W₂SSe₃ (P3m1, no. 156), neutral Vac_Se defect (site 2 of 3), calculated in a cell of 24 atoms by DFT-LDA => theoretical largest E_g near the Fermi energy 0.512 eV, theoretical energy of the lowest unoccupied state relative to the highest occupied state 0.512 eV
Zn₄RbAs₃ (P4/mmm, no. 123), Ga_Zn defect, 12.5% Ga substitution by DFT (PBE) => theoretical energy of the lowest unoccupied state relative to the highest occupied state 0.000 eV
Zr₂CS MAX phase by r2SCAN meta-GGA => a-axis lattice constant 3.428 Å, c 12.20 Å; vs observed: a = 3.411, c = 12.147 Å (211 MAX phase, hexagonal, ceramic, XRD Rietveld refinement)
Al₆NbTa (C2/m, no. 12) by DFT (PBE) => a-axis lattice constant 9.428 Å, unit-cell edge length b 3.856 Å, c 7.713 Å
Sb₂SeSTe (Pm, no. 6) by PET-OMat-S+D3(BJ) (machine-learned potential) => volume per atom 27.1 Å3/atom
Cd₂MgS₂Se (P3m1, no. 156), (112̄0) surface, film thickness 8.4 Å by PBEsol+D3 (remark: doubtful: it includes the strain energy of another functional's geometry) => E_surf 0.64 J/m²
WZ AlAs, Sn_Al defect, on 1 of 18 sublattice sites by DFT (PBEsol) => a-axis lattice constant 4.042 Å, c 6.578 Å, average distance from the impurity site to the 4 nearest atoms 2.658 Å, change in average atomic volume 1.512 %
Cu2S (I41/amd), Cl substituting for S, under +0.75% of biaxial strain in the (001) plane, 1 in 8 by DFT (PBEsol) => substitutional energy 1.07 eV
SnZrTe₄ (P2/m, no. 10) by rev-vdW-DF2 => electronic density of states near the Fermi level (within about 0.2 eV) 0.497 states/eV per atom
Ga₂In₃PAs₄ (Imm2, no. 44), (100) surface, film thickness 4.2 Å by DFT (PBE) => E_surf 0.39 J/m²
InGaAs2 (P3m1) by DFT (PBEsol) => volume per atom 25.5 Å3/atom
SnSi₄C₅ (Cm, no. 8), neutral C_Si defect (site 1 of 4), calculated in a cell of 30 atoms by DFT-LDA => theoretical largest E_g near the Fermi energy 0.950 eV, theoretical energy of the lowest unoccupied state relative to the highest occupied state 0.950 eV